Computed values

- zinc metasilicate (ZnSiO<sub>3</sub>) in C2/m: DFT-PBE bulk modulus 165 GPa [experimental value: ZnSiO3 (clinopyroxene P21/c): bulk modulus 68 GPa (high-pressure phase)]
- ferrous fluoride (FeF<sub>2</sub>) in P4<sub>2</sub>/mnm: DFT-r2SCAN bulk modulus 113 GPa [experimental value: bulk modulus 100 GPa]
- CsCl-type cobalt aluminide: DFT (LDA) bulk modulus 207 GPa [experimental value: bulk modulus 162 GPa]
- TaSi<sub>3</sub>C<sub>4</sub> in Cm: PET-OMAD-S (machine-learned potential) bulk modulus 208 GPa